trigonal Cd1 Hg1 Se3 Zn1 (P3m1) | PBE+D3(BJ) | volume: 27.2 Å³ per atom
L12 PdCu3 (Pm-3m) | r2SCAN+SOC | volume: 12.4 Å³ per atom [expt.: volume = 12.56 Å³/atom (diffraction)]
tetragonal La1 Nb2 O8 Sc1 (I-4), +1.5% [001] uniaxial strain | PBEsol | volume: 12.3 Å³ per atom
Mg14SnSb (Amm2), -0.8% biaxial strain in the (001) plane | PBEsol | volume: 22.5 Å³ per atom
Ti4Ir7Co (C2/m), at 5 GPa | PBEsol | volume: 14.8 Å³ per atom
GaAlN2 (P3m1), -1% biaxial strain in the (0001) plane | PBEsol | volume: 10.8 Å³ per atom
Zr2TiNbN4 (Pmmm) | MACE-MPA-0 (machine-learned potential) | volume: 11.4 Å³ per atom
orthorhombic Ge1 Hf2 O8 Si1 (Cmmm) | MACE-MPA-0 (machine-learned potential) | volume: 10.7 Å³ per atom
monoclinic Al1 As4 Ga4 P1 (Cm), biaxial ε∥ = +0.75%, (001) plane | PET-OMat-S+D3(BJ) (machine-learned potential) | volume: 22.5 Å³ per atom
monoclinic B1 Ga2 In1 N4 (Cm), pressure: 20 GPa | MACE-MPA-0 (machine-learned potential) | volume: 10.0 Å³ per atom
tetragonal C2 Hf1 Ta1 (P4/mmm) | PBE | volume: 11.7 Å³ per atom
monoclinic Ge3 O8 Si1 (C2/m), +1.5% [100] uniaxial strain | rigid-ion Morse (force field) | volume: 9.2 Å³ per atom
hexagonal Fe6 Ge6 Zr1 (P6/mmm), biaxial ε∥ = -1.2%, (11-20) plane | MACE-MPA-0 (machine-learned potential) | volume: 13.6 Å³ per atom [expt.: unstrained Fe6 Ge6 Zr1 (P6/mmm): volume = 13.59 Å³/atom (diffraction)]
monoclinic Au4 P3 Pb2 Sb1 (Cm), +2% [100] uniaxial strain | PBEsol | volume: 22.9 Å³ per atom
T-phase bismuth ferrite | rev-vdW-DF2 (remark: not the ground state) | volume: 13.4 Å³ per atom [expt.: BiFeO3 (R3c): volume = 12.46 Å³/atom (298 K, diffraction)]
orthorhombic Fe1 Mn1 Ni1 (Fmm2), -1% [100] uniaxial strain | PBE | volume: 11.0 Å³ per atom